{"formula": "C5NbTa2Ti2", "sg": "R3m, rhombohedral", "case": "biaxial ε_∥ = -1%, (0001) plane", "xc": "PET-MAD-S 1.6 (machine-learned potential)", "mean atomic volume [Å³ per atom]": 11}
{"formula": "ZrOSe", "sg": "P4/nmm", "xc": "GGA-PBEsol", "mean atomic volume [Å³ per atom]": 15}
{"formula": "Cd2SeTe", "sg": "Cm", "xc": "GGA-PBEsol", "mean atomic volume [Å³ per atom]": 25}
{"formula": "FeMnPd6", "sg": "P4/mmm, tetragonal", "xc": "MACE-MPA-0 (machine-learned potential)", "mean atomic volume [Å³ per atom]": 15}
{"formula": "CrCuFeGa", "sg": "P4mm, tetragonal", "xc": "GGA-PBE", "mean atomic volume [Å³ per atom]": 13}
{"formula": "ideal beta-cristobalite GeO2", "lab value": "GeO2 (P42/mnm): volume 9.21 Å³/atom (diffraction)", "xc": "GGA-PBE", "remark": "doubtful", "mean atomic volume [Å³ per atom]": 21}
{"formula": "O8Ru3W", "sg": "P2/m, monoclinic", "xc": "GGA-PBEsol", "mean atomic volume [Å³ per atom]": 11}
{"formula": "PbSe", "sg": "P63/mmc, hexagonal", "lab value": "PbSe (Fm-3m): volume 28.45 Å³/atom (120 K, diffraction)", "xc": "MACE-MPA-0 (machine-learned potential)", "mean atomic volume [Å³ per atom]": 37}